titanium dioxide (space group P6₂22) | GFN1-xTB (tight binding) | volume: 17.0 Å³/atom; vs experiment: TiO2 (P42/mnm): volume 10.39 Å³/atom (diffraction)
Pb₂Si₃C₃Sn₂ (space group R3m) | LDA | volume: 17.7 Å³/atom
Cu₂CaO₂ (space group I4₁/amd), -2% (001) biaxial strain | PBE | volume: 13.2 Å³/atom
dhcp Pd (space group P63/mmc), started as P63/mmc | PW91 | volume: 15.3 Å³/atom; vs experiment: Pd (Fm-3m): volume 14.75 Å³/atom (diffraction)
ordered Ge₀.₇₅Sn₀.₂₅ (space group P3m1) | SCAN | volume: 25.8 Å³/atom
ZnTe (space group F-43m), +0.8% biaxial strain in the (001) plane | bond-order (force field) | volume: 27.6 Å³/atom; vs experiment: unstrained ZnTe (F-43m): volume 28.22 Å³/atom (diffraction)
CdHgZn2Se4 (space group P3m1), +2% biaxial strain in the (11-20) plane | PBE | volume: 27.4 Å³/atom
Co₆MgGe₆ (space group P6/mmm), +3.6% [112̄0] uniaxial strain | PET-OMAD-S (machine-learned potential) | volume: 12.9 Å³/atom; vs experiment: unstrained Co6MgGe6 (P6/mmm): volume 13.27 Å³/atom (diffraction)
rutile germanium dioxide (space group P4₂/mnm), +2.25% (110) biaxial strain | MACE-MPA-0 (machine-learned potential) | volume: 10.1 Å³/atom; vs experiment: unstrained GeO2 (P42/mnm): volume 9.26 Å³/atom (diffraction)
Hf₂YKS₆ (space group Amm2) | PBEsol | volume: 24.1 Å³/atom
wurtzite SiGe (space group P63mc) | PBEsol | volume: 21.2 Å³/atom
ZrGeSiO₆ (space group P2) | r2SCAN | volume: 18.2 Å³/atom
Mg4ZrN4 (space group P-43m) | PBE | volume: 13.4 Å³/atom
AlB2-type niobium diboride | rev-vdW-DF2 | volume: 9.3 Å³/atom
Li₅NCl₂ (space group R3̄m), external pressure of 6 GPa | PET-MAD-S 1.6+D3(BJ) (machine-learned potential) | volume: 11.7 Å³/atom
CoMo₂S₄ (space group C2/m), -1.5% (010) biaxial strain | PBE | volume: 14.9 Å³/atom; vs experiment: unstrained CoMo2S4 (C2/m): volume 15.82 Å³/atom (diffraction)